DFT results

Crystal & Space group & System & expt. & Functional & Remark & Result \\
\hline
ScTe & P63/mmc & - & volume = 24.71 Å³/atom (293 K, diffraction) & DFT-HSE06 & - & average volume per atom 25.0 Å3/atom \\
SnGe2Si5 & I-42m & - & - & GLLB-SC & - & calculated smallest valence-to-conduction band gap at the same k-point 0.868 eV \\
MgYIr2Ge2 & P-3m1 & - & - & DFT-r2SCAN & without LO-TO splitting & highest-frequency Γ mode without LO–TO splitting 344 1/cm \\
NaTlSeS2 & Cc & - & - & TASK & - & effective mass of electrons 0.63 m0 \\
FeCoSn4 & I422 & - & - & DFT-HSE06 & - & magnetic moment 0.69 Bohr magnetons per atom \\
V4Co4SiGe3 & P-43m & at 16 GPa & - & AK13 & - & calculated smallest valence-to-conduction band gap at the same k-point 1.169 eV \\
Ba2MnZn2Sb2O2 & I4/mmm & - & - & r2SCAN+rVV10 & - & N(E) within ~0.2 eV of EF 0.047 states/eV per atom; degree of spin polarisation around EF 52.62 %; maximum spin magnetic moment on a single atom 4.248 Bohr magnetons \\
TiNi6Si4 & P-6m2 & - & - & DFT-r2SCAN & - & density 6.596 g/cm3; average nearest-neighbor distance 2.280 Å; cell length a 6.527 Å; length of lattice vector c 3.496 Å; avg. NN distance at the Ti site (12 neighbors) 2.810 Å \\
ordered Mg0.5Zn0.5La & P4/mmm & - & - & DFT-r2SCAN & - & N(E) within ~0.2 eV of EF 0.883 states/eV per atom; mean magnitude of the group velocity on the Fermi surface 3.194 10⁵ m/s; orientationally averaged unscreened plasma frequency 3.465 eV; intraband plasma energy for polarisation parallel to the basal plane 3.207 eV; c-axis unscreened plasma energy 3.929 eV; orientationally averaged ρλ figure of merit 18.17 10⁻¹⁶ Ω m² \\
Al2InP3 & P6322 & - & - & PET-OMat-S (machine-learned potential) & - & ΔEf -0.14 eV atom⁻¹ \\
Mg6SO3Se2 & P1 & +1% biaxial strain in the (100) plane & - & r2SCAN+rVV10 & - & strain energy Es 1.550 meV atom⁻¹; mean biaxial stress (tension positive) 1.447 GPa \\
D022 VAl3 & - & +6.75% shear strain between [100] and [001] & - & vdW-DF-cx & - & N(E) within ~0.2 eV of EF 0.251 states/eV per atom; mean magnitude of the group velocity on the Fermi surface 1.999 10⁵ m/s; strain energy Es 22.54 meV atom⁻¹; stress in shear 7.335 GPa \\
PtAg5 & P-62m & - & - & PET-OMat-S (machine-learned potential) & - & elastic stiffness c44 25.50 GPa; Voigt-Reuss-Hill Poisson ratio ν_VRH 0.372; longitudinal sound velocity vl (polycrystalline) 3.536 km s⁻¹; polycrystalline shear wave velocity 1.597 km s⁻¹; θD^el 207.1 K \\
RbCd5 & P6/mmm & - & - & DFT-PBEsol & - & intrinsic resistivity at 300 K 27.7 micro-ohm cm \\
K3NaZn2Se4 & Cm & - & - & DFT (LDA) & - & ΔEf -1.02 eV atom⁻¹ \\
LuGaO3 & R32 & - & - & r2SCAN+D3(BJ)-ATM & - & average volume per atom 11.5 Å3/atom \\
GaAl4AsSb4 & R3m & -1.5% biaxial strain in the (0001) plane & - & HISS & - & calculated electronic band gap 0.83 eV \\
NaGaSiO4 & I-4 & - & - & DFT-r2SCAN & - & effective mass of electrons 0.46 m0 \\
Ba3La4O9 & R3 & - & - & MACE-MPA-0 (machine-learned potential) & - & elastic stiffness c44 21.26 GPa; highest zone-center phonon frequency of the computed cell 565.6 1/cm; Voigt-Reuss-Hill Poisson ratio ν_VRH 0.342; longitudinal sound velocity vl (polycrystalline) 4.662 km s⁻¹; polycrystalline shear wave velocity 2.284 km s⁻¹; θD^el 280.8 K \\
TiRh5 & Cmmm & +2% uniaxial strain along [001] & - & PET-MAD-S 1.6 (machine-learned potential) & - & wavenumber of the lowest-lying optical phonon at the Brillouin zone centre (negative if imaginary) 122.5 1/cm \\
Ba2RhTaO6 & Fm-3m & - & - & DFT-r2SCAN & - & average volume per atom 13.3 Å3/atom \\
MgZnO2 & R3m & at 2.5 GPa & Mg0.5Zn0.5O (alloy): band gap = 4.5 eV (film, metastable solid solution) & DD-RSH-CAM & - & calculated electronic band gap 5.10 eV \\
BaPtPb3 & I4mm & - & - & WC & - & calculated electronic band gap 0.00 eV \\
Ti2NbMoN2 & Imm2 & - & - & HISS & - & average volume per atom 12.3 Å3/atom \\